Calculations on La2Th2CN3 (Pmmm) with DFT (r2SCAN) yield a ρ_calc of 8.95 g/cm^3, a ΔE vs. competing phases of 59 meV atom⁻¹, a crystal binding energy relative to isolated atoms of 6.52 eV per atom and a DOS at E_F of 0.22 per eV per atom.
With DFT (r2SCAN), we obtain for Gd2Mo3O12 (Ia-3d) a volume of 19.6 A^3/atom. In the lab, Gd2Mo3O12 (C2/c) shows a volume of 13.74 Å³/atom (300 K, diffraction).
Calculations on CaB₂C₂ (I4/mcm) with DFT (r2SCAN) yield a net magnetic moment μ of 0.00 μB/atom.
With r2SCAN+rVV10, we obtain for BaIn₂P₂ (P6₃/mmc) a ΔE_f of -0.76 eV per atom.
Calculations on ZrNi₅ (P6₃mc) with DFT (r2SCAN) yield a transport spin polarization (negative if minority spins dominate) of -18 %, a minimum plasma energy ħω_p over all directions of 1.67 eV, a maximum plasma frequency over all directions of 2.57 eV, a product of bulk resistivity and electron mean free path of 23.0 10⁻¹⁶ Ω m², a ρλ along the best axis of 19.1 10⁻¹⁶ Ω m² and a ρλ figure of merit along the least favorable axis of 39.1 10⁻¹⁶ Ω m².
Calculations on K₃IrO₅ (P1) with DFT (r2SCAN) (remark: the crystal is unstable) yield an O₂ release energy of 1.33 eV per molecule.
With r2SCAN+rVV10, we obtain for the (11-5) surface plane of InTh₅Te₄ (P2/m) a surface energy per unit area of 1.07 J m⁻².
Calculations on Zr₆CO₂ (P-31m) with DFT (r2SCAN) yield a net magnetic moment μ of 0.00 μB/atom.